optB88-vdW predicts that La2PtAl3 in R-3m, #166 (pressure: 2 GPa) (remark: without LO-TO splitting) has an ω_max(Γ) of 290 cm-1.

r2SCAN predicts that Al6PSb5 in P3m1, #156 (remark: without LO-TO splitting) has an ω_max(Γ) of 421 cm-1.

MACE-MPA-0+D3(BJ) (machine-learned potential) gives ordered InAs0.25P0.25Sb0.5 in I-4, #82 (remark: without LO-TO splitting) an ω_max(Γ) of 310 cm-1.

HSE06 predicts that CoN (cobalt mononitride) in F-43m, #216 (pressure: 9 GPa) (remark: without LO-TO splitting) has an ω_max(Γ) of 704 cm-1.

MACE-MPA-0 (machine-learned potential) gives ZnGaAlS2O2 in C2, #5 (-1% (001) biaxial strain) (remark: without LO-TO splitting) an ω_max(Γ) of 684 cm-1.

rVV10 predicts that ZrReS2Te2 in P3m1 (remark: without LO-TO splitting) has an ω_max(Γ) of 334 cm-1.

HSE06 predicts that PbSiP2 in I-42d, #122 (remark: without LO-TO splitting) has an ω_max(Γ) of 505 cm-1.

HSE06 gives NiPdAg4 in Pmmm (remark: without LO-TO splitting) an ω_max(Γ) of 188 cm-1.

PBEsol predicts that PbZn3Hg2S5Se in Cm (remark: without LO-TO splitting) has an ω_max(Γ) of 334 cm-1.

PBEsol predicts that HfZn2Ge in P4/mmm, #123 (remark: without LO-TO splitting) has an ω_max(Γ) of 218 cm-1.

r2SCAN gives BeLiVO4 in I-4 (+2.25% biaxial strain in the (100) plane) (remark: without LO-TO splitting) an ω_max(Γ) of 884 cm-1.

r2SCAN predicts that Na2GeN2 in I4/mmm, #139 (+0.75% (100) biaxial strain) (remark: without LO-TO splitting) has an ω_max(Γ) of 971 cm-1.

PBEsol predicts that ScGaSe2O6F2 in Pm (on the lattice of LuScSe2O6F2) (remark: without LO-TO splitting) has an ω_max(Γ) of 803 cm-1.

r2SCAN predicts that chalcopyrite CuGaTe2 in I-42d (+3% uniaxial strain along [110]) (remark: without LO-TO splitting) has an ω_max(Γ) of 204 cm-1.

r²SCAN+D3(BJ) gives Cu2TiCl6 in R3, #146 (remark: without LO-TO splitting) an ω_max(Γ) of 331 cm-1.

HSE06 gives Cs2PtS2 in Immm, #71 (remark: without LO-TO splitting) an ω_max(Γ) of 345 cm-1.

PBEsol gives CdPb3S3Se in R3m, #160 (cell parameters taken from MgPb3S3Se) (remark: without LO-TO splitting) an ω_max(Γ) of 242 cm-1.

r2SCAN gives α-vanadium pentoxide (-0.5% (001) biaxial strain) (remark: without LO-TO splitting) an ω_max(Γ) of 1060 cm-1. In experiments on unstrained V2O5 (layered V2O5 (PDF 41-1426), Pmmn), the highest zone-centre phonon is 996 cm⁻¹ (powder, operando Raman spectroscopy).

rVV10 predicts that NO2 in P-1 (at 2 GPa) (remark: without LO-TO splitting) has an ω_max(Γ) of 1654 cm-1. When NO2 (Im-3) at ambient pressure is measured, the highest zone-centre phonon is 1724 cm⁻¹ (Raman).

HISS+SOC predicts that NaBiHf2O6 in Imm2, #44 (uniaxial [001] strain of +1%) (remark: without LO-TO splitting) has an ω_max(Γ) of 828 cm-1.

r2SCAN gives ordered Hf0.5Ti0.5SiS4 in I-4m2, #119 (uniaxial [100] strain of -0.75%) (remark: without LO-TO splitting) an ω_max(Γ) of 605 cm-1.

r2SCAN gives MgBeHg2Te4 in I-42m (remark: without LO-TO splitting) an ω_max(Γ) of 400 cm-1.

PBE0-1/3 predicts that CaTl2SnSe4 in I-42m, #121 (remark: without LO-TO splitting) has an ω_max(Γ) of 248 cm-1.

SevenNet-0 (machine-learned potential) predicts that Ga2Al4P5As in P3m1, #156 (remark: without LO-TO splitting) has an ω_max(Γ) of 406 cm-1.